C4H6O2S2 (P-1): theory against experiment

Volume. Calculations give 10.45 Å³/atom with r2SCAN+D3(BJ), 10.71 Å³/atom with PET-MAD-S 1.6+D3(BJ) (machine-learned potential), 10.85 Å³/atom with HSE06+D3, 10.49 Å³/atom with rVV10, 10.58 Å³/atom with r2SCAN+D4, 10.35 Å³/atom with r2SCAN+rVV10 and 9.924 Å³/atom with PET-OMAD-S+D3(BJ) (machine-learned potential). In the lab it is 10.92 Å³/atom (153 K, diffraction).